Calculations on BiCuOSe in P4/nmm with r2SCAN meta-GGA yield a shear modulus G of 33.3 GPa, a Young's modulus of 88.5 GPa, a ν of 0.33, a crystallographic density D_x of 8.81 g/cm³, an inverse volume compressibility of 84.5 GPa and a universal elastic anisotropy index of 0.39. As measured, BiCuOSe (P4/nmm) has a Young's modulus of 76.5 GPa (tetragonal, ZrSiCuAs type), a Poisson's ratio of 0.25, a density of 8.9 g/cm³ (298 K, theoretical density from cell) and a bulk modulus of 83 GPa (powder, synchrotron XRD in diamond anvil cell).

Calculations on BaPr₂NiO₅ in Immm with r2SCAN+U yield a K/G of 2.14, a longitudinal sound velocity of 5.53 km s⁻¹, a shear sound velocity of 2.97 km s⁻¹, a mean sound speed of 3.31 km s⁻¹, a T_D of 399 K and a minimum lattice thermal conductivity of 1.0 W/m·K.

Calculations on CaTiBi3 in Pbcm with r2SCAN+rVV10 yield a minimum titanium–bismuth bond distance d_min of 2.86 Å, a distance between nearest bismuth atoms of 3.18 Å and a minimum calcium–bismuth bond distance d_min of 3.36 Å.

Calculations on BaPd₄SnP₂ in P4/mmm with r2SCAN meta-GGA yield a L* of 78, a CIELAB a* of -3, a b* (CIELAB color) of 9 and a CIELAB chroma of 9.